Computed values

SiGe3N4O2 in P1, biaxial ε∥ = +1.5%, (001) plane
functional: SevenNet-0 (machine-learned potential)
V/N: 14.0 Å³ per atom

In6GaP7 in R3
functional: r2SCAN
V/N: 24.9 Å³ per atom

Zr3Nb3Ge2Si in P-62m
functional: r2SCAN
V/N: 18.5 Å³ per atom

potassium rhodium selenide (KRhSe2) in R-3m
functional: PET-OMat-S (machine-learned potential)
V/N: 23.4 Å³ per atom

thallium tungsten bromide (Tl2WBr6) in Fm-3m
functional: vdW-DF3-opt1
V/N: 28.9 Å³ per atom

Pd3Pb in Pm-3m
functional: WC
V/N: 16.6 Å³ per atom
experiment: volume 16.16 Å³/atom (diffraction)

CaAgSb in Pnma, +1.5% biaxial strain in the (001) plane
functional: PET-OMAD-S (machine-learned potential)
V/N: 24.4 Å³ per atom
experiment: unstrained CaAgSb (Pnma): volume 24.75 Å³/atom (diffraction)

barium cobalt copper nitride (Ba2CoCuN) in P4/mmm
functional: r²SCAN+rVV10
V/N: 22.5 Å³ per atom

gallium tin bismuth arsenide (Ga2Sn4BiAs) in Aem2, biaxial ε∥ = +3.6%, (001) plane
functional: HSE06
V/N: 32.6 Å³ per atom

TaNbMo2 in Pmmm
functional: HSE06
V/N: 16.5 Å³ per atom

Ti3Pd2PtGe2Si in Amm2
functional: r2SCAN
V/N: 15.3 Å³ per atom

15R-carborundum
functional: r2SCAN
V/N: 10.3 Å³ per atom
experiment: SiC (P3m1): volume 10.35 Å³/atom (diffraction)